Calculated properties

Task: estimate the MACE-MPA-0 (machine-learned potential) result for rocksalt potassium chloride [Fm-3m, No. 225] (pressure: 4 GPa).
Answer: volume 27.4 Å³/atom
Experiment gives KCl (Fm-3m) at ambient pressure a volume of 31.15 Å³/atom (diffraction).

Q: What does GGA-PBEsol give for hexagonal Fe7Co [P-6m2, No. 187]?
A: The volume is 9.8 Å³/atom.

Task: estimate the PBE+D3(BJ) result for CdI2-type hafnium disulfide.
Answer: volume 21.5 Å³/atom

Task: estimate the GGA-PBE result for tetragonal TiNbC2 [P4/mmm, No. 123].
Answer: volume 10.7 Å³/atom

Q: What does SevenNet-0+D3(BJ) (machine-learned potential) give for monoclinic LiCuO [C2/c, No. 15] (pressure: 2.5 GPa)?
A: The volume is 10.8 Å³/atom.
When LiCuO (I4/mmm) at ambient pressure is measured, the volume is 11.50 Å³/atom (diffraction).

Q: What does GGA-PBE give for monoclinic WVO4 [P21/c, No. 14] (NM calculation)?
A: The volume is 10.7 Å³/atom.

Task: estimate the PET-MAD-S 1.6 (machine-learned potential) result for monoclinic MgZnO2 [Cm, No. 8] (under uniaxial strain of -1% in the [100] direction).
Answer: volume 11.8 Å³/atom

Task: estimate the LDA result for B2 ScAg [Pm-3m, No. 221].
Answer: volume 18.7 Å³/atom
In experiments on it, the volume is 19.86 Å³/atom (diffraction).

Q: What does r²SCAN give for rock-salt CsCl [Fm-3m] (at 4 GPa)?
A: The volume is 36.0 Å³/atom.
Measurements on CsCl (Fm-3m) at ambient pressure find a volume of 43.24 Å³/atom (diffraction).

Q: What does AM05 give for rhombohedral IrCo [R-3m, No. 166] (remark: not the ground state)?
A: The volume is 12.3 Å³/atom.

Q: What does SCAN give for AlB2-type TiB2 [P6/mmm]?
A: The volume is 8.5 Å³/atom.
Experiment gives it a volume of 8.59 Å³/atom (diffraction).

Q: What does PET-MAD-S 1.6 (machine-learned potential) give for cubic vanadium [Im-3m, No. 229] (+1.5% (110) biaxial strain)?
A: The volume is 13.6 Å³/atom.
Measurements on unstrained V (Im-3m) find a volume of 13.86 Å³/atom (diffraction).

Task: estimate the PBE+D3(BJ) result for trigonal Hf3V2Se10 [P-3m1, No. 164] (+3% (0001) biaxial strain).
Answer: volume 23.1 Å³/atom

Q: What does GGA-PBE give for tetragonal CoNiAl2 [P4/mmm, No. 123]?
A: The volume is 11.9 Å³/atom.

Q: What does LDA give for hexagonal WMoS4 [P-6m2, No. 187]?
A: The volume is 17.1 Å³/atom.

Q: What does SevenNet-l3i5 (machine-learned potential) give for RhCo2 [P-3m1]?
A: The volume is 12.0 Å³/atom.

Task: estimate the GGA-PBEsol result for orthorhombic WMo3Ni2Pt2 [Pmm2, No. 25].
Answer: volume 14.0 Å³/atom

Task: estimate the PET-OMat-S (machine-learned potential) result for trigonal SiGe [P3m1, No. 156].
Answer: volume 22.0 Å³/atom

Q: What does r²SCAN give for A15 trivanadium silicide [Pm-3n, No. 223] (pressure: 4 GPa)?
A: The volume is 12.6 Å³/atom.
In experiments on V3Si (Pm-3n) at ambient pressure, the volume is 13.30 Å³/atom (diffraction).

Task: estimate the MACE-MPA-0 (machine-learned potential) result for ScBiFe2O6 [C2/m].
Answer: volume 12.1 Å³/atom

Q: What does PET-MAD-S 1.6 (machine-learned potential) give for rhombohedral In2Ga2AlAs5 [R3m, No. 160] (under uniaxial strain of -2% in the [1-100] direction)?
A: The volume is 24.8 Å³/atom.

Q: What does revPBE give for tetragonal Ge3C [P-4m2, No. 115]?
A: The volume is 18.3 Å³/atom.

Q: What does LDA give for tetragonal SnCuO2 [P4mm, No. 99] (remark: doubtful: it relaxed to a cell whose proportions differ from the given one's by over 8%)?
A: The volume is 13.5 Å³/atom.

Task: estimate the PET-MAD-S 1.6 (machine-learned potential) result for alpha-zirconium monosilicide [Pnma, No. 62].
Answer: volume 17.7 Å³/atom
As measured, ZrSi (Pnma) has a volume of 17.41 Å³/atom (diffraction).

Q: What does GGA-PBEsol give for tetragonal Ba2RuNbO6 [P4/mmm, No. 123]?
A: The volume is 13.1 Å³/atom.

Task: estimate the GGA-PBEsol result for Pb2ZrTiO6 [Pmm2] (started as Pmm2).
Answer: volume 13.6 Å³/atom

Q: What does GGA-PBE give for rhombohedral Cu3TeS3Cl [R3m, No. 160] (-0.5% (11-20) biaxial strain)?
A: The volume is 20.5 Å³/atom.
In the lab, unstrained Cu3TeS3Cl (R3m) shows a volume of 20.25 Å³/atom (diffraction).

Q: What does CHGNet 0.3.0 (machine-learned potential) give for 2H delafossite cuprous aluminate (under uniaxial strain of -3% in the [0001] direction)?
A: The volume is 10.1 Å³/atom.
As measured, unstrained CuAlO2 (P63/mmc) has a volume of 9.99 Å³/atom (diffraction).

Q: What does PET-OMat-S (machine-learned potential) give for CdHfSi2O7 [C2] (-1.6% biaxial strain in the (100) plane)?
A: The volume is 12.4 Å³/atom.

Task: estimate the GGA-PBEsol result for MoCo [P4/mmm].
Answer: volume 12.5 Å³/atom

Task: estimate the GGA-PBEsol result for trigonal Sn2GePb5 [P3m1, No. 156] (under uniaxial strain of -1.5% in the [0001] direction).
Answer: volume 36.8 Å³/atom

Q: What does GGA-PBEsol give for HAlO2 [Pmn21]?
A: The volume is 7.0 Å³/atom.
Experiment gives it a volume of 7.05 Å³/atom (diffraction).